First-principles data

Within LDA, a F-for-O substitution (site 6 of 6) in orthorhombic ordered Hf0.25Zr0.75O2 (Pmm2, No. 25) (1 in 16) is found to have a lattice constant a of 3.557 Å, a lattice constant b of 7.154 Å, a lattice constant c of 5.068 Å, a mean distance from the doped site to its 10 nearest neighbours of 2.413 Å and a change in volume per atom of 0.044 %. Within rev-vdW-DF2, a two-dimensional structure of orthorhombic AlCr3O4Cl4 (Amm2, No. 38) (2 layers) is found to have a cleavage energy of 0.23 J/m2. Within HSE06@PBE, a two-dimensional structure of β-gallium monosulfide (P63/mmc, No. 194) (3 layers) is found to have a calculated band gap of 2.60 eV. Experiment gives GaS (hexagonal layered, P63/mmc) an optical gap of 3.02 eV (few layers, film, 2 layers, UV-visible absorption spectroscopy). Within PBE+D3(BJ), N substituting for O (site 2 of 5) in H2CuSO5 (P-1) (5% N) (remark: doubtful) is found to have a net spin moment of the cell of 3.001 μB and a largest spin moment on one atom of 0.635 μB. Bi substituting for Cu in CaCuO2 (P4/mmm) (1 in 8) was studied in r2SCAN+SOC, where its density of states within about 0.4 eV of the Fermi level equals 0.159 states/eV per atom. A Cl-for-S substitution in berndtite (stannic sulfide) (P-3m1, No. 164) (under +1.6% of biaxial strain in the (0001) plane, 1 in 18) was studied in PBE+D3(BJ), where its calculated widest gap near the Fermi level equals 1.113 eV and its calculated gap between filled and empty levels equals 0.000 eV. Experimentally, undoped SnS2 (P-3m1) has a band gap of 2.28 eV (single crystal, XPS and inverse photoemission). tetragonal ordered Ge0.1Si0.9 (I-4m2, No. 119) was studied in SevenNet-l3i5 (machine-learned potential), where its bulk modulus equals 89 GPa. A Ba-for-Y substitution in orthorhombic InScYN3 (Imm2, No. 44) (1 in 5) was studied in MACE-MPA-0 (machine-learned potential), where its substitution energy equals 5.16 eV. Within rev-vdW-DF2, monoclinic Se3S5 (Cm, No. 8) (remark: doubtful: the cell and its end members may not have kept one structure) is found to have an energy of mixing from Se and S in the Pbam structure of 24.20 meV/atom. trigonal Zn3Cd3S5Se (P3m1, No. 156) was studied in PBE, where its calculated widest gap near the Fermi level equals 0.680 eV and its calculated gap between filled and empty levels equals 0.680 eV. Within PBE, a neutral O vacancy defect (site 2 of 3) in orthorhombic ditantalum pentoxide (Ta2O5) (Pbam, No. 55) (28-atom cell, O-rich) is found to have a formation energy of 5.90 eV. Within PBE, a neutral Ga-on-In antisite in CuAu-ordered InGaSb2 (P-4m2) (32-atom cell, from the pure elements) is found to have a formation energy of -0.09 eV. An Ag-for-In substitution in tetragonal InPt5P (P4/mmm, No. 123) (1 in 4) was studied in PBEsol, where its density of states within about 0.4 eV of the Fermi level equals 0.339 states/eV per atom. InGaNAs (P3m1) was studied in PET-OMat-S (machine-learned potential), where its shear modulus (Hill average) equals 36.17 GPa, its Young's modulus (Hill average) equals 94.19 GPa, its elastic constant C11 equals 142.8 GPa, its elastic constant C12 equals 52.51 GPa, its elastic constant C13 equals 39.23 GPa and its elastic constant C33 equals 166.3 GPa. Within r2SCAN, Pb substituting for In (site 1 of 2) in Sc4In3N7 (C2/m) (16.7% Pb) is found to have a lattice constant a of 10.30 Å, a lattice constant b of 4.592 Å, a lattice constant c of 7.285 Å, a mean distance from the doped site to its 6 nearest neighbours of 2.420 Å and a change in volume per atom of 2.142 %. Within PBE, tetragonal CuLaSb2(100) surface (P4/nmm, No. 129) (6.6 Å film) is found to have a surface energy of 0.81 J/m2.